| compound | space group | system | experimental value | method | calculated energy band gap [eV] |
|---|---|---|---|---|---|
| Si₂GeO₆ | No. 21 | +3% biaxial strain in the (100) plane, other dimensions held | - | PBE0@PBE | 6.63 |
| TaSiCSn | Pmm2 | -2.4% biaxial strain in the (001) plane, other dimensions held | - | DFT-PBE | 0.00 |
| ordered Sn₀.₂₅Ge₀.₇₅O₂ | No. 71 | - | - | HSE06@PBE | 3.00 |
| alpha-MoSi₂ | No. 139 | +1.6% uniaxial strain along [110], other dimensions held | - | PBEsol+SOC | 0.00 |
| HfLi₈O₆ | No. 148 | -0.8% biaxial strain in the (0001) plane | - | HSE06@PBE | 7.36 |
| NiCo₂Ir | No. 123 | at 16 GPa | - | DFT-PBEsol | 0.00 |
| Al₄ScBN₆ | No. 156 | at 3 GPa | - | HSEsol | 3.53 |
| VMo₂WTe₈ | No. 6 | - | - | LDA (VWN) | 0.00 |
| wurtzite ZnSe | - | - | band gap 2.8 eV (wurtzite) | HSE06@PBE | 2.41 |
| BiTlTe₂ | No. 166 | - | - | DFT-PBEsol | 0.18 |
| PdCoFe | No. 156 | -1% uniaxial strain along [0001] | - | DFT-PBEsol | 0.00 |
| zinc-blende CdS | - | at 8 GPa | CdS (sphalerite, F-43m) at ambient pressure: band gap 2.4 eV | DFT (LDA) | 1.12 |
| NiAg2Zn | P4/mmm | - | - | AM05 | 0.00 |
| wurtzite CdSe | No. 186 | - | band gap 1.74 eV (hexagonal) | rVV10 | 0.23 |
| TaNbCN | P3m1 | -2.4% uniaxial strain along [0001] | - | DFT-PBEsol | 0.00 |
| Co₂SSb₂O | No. 6 | -0.75% biaxial strain in the (010) plane | - | DFT-PBE | 0.00 |
| Ti₂SrBaO₆ | No. 123 | at 6 GPa | Ba0.5Sr0.5TiO3 (alloy, Pm-3m): optical gap 3.96 eV (film) | PBEsol+U | 2.17 |
| TiZrHfPb₃O₉ | No. 156 | - | - | r2SCAN+rVV10 | 3.17 |
| CuPt-ordered InP₀.₅As₀.₅ | No. 160 | - | - | DFT-HSE06 | 0.81 |
| zinc-blende Si₀.₅Ge₀.₅ | No. 216 | - | Si0.5Ge0.5 (alloy, amorphous): optical gap 1.45 eV (film, hydrogenated a-Si,Ge:H, about 50 at.% Ge, glow discharge, Tauc plot) | DFT-HSE06 | 1.12 |
| anatase (TiO₂) | - | +1% biaxial strain in the (001) plane | unstrained TiO2 (anatase, I41/amd): band gap 3.2 eV | PBE0 | 4.26 |
| ordered Sn₀.₁₂₅Si₀.₈₇₅C | No. 156 | +1.6% biaxial strain in the (0001) plane, other dimensions held | - | HSE06@PBE | 1.97 |
| Li2Fe2PAs | P4mm | +3% biaxial strain in the (110) plane, other dimensions held | - | DFT-PBE | 0.00 |
| SnSi₅Ge₆ | No. 156 | - | - | DFT (LDA) | 0.00 |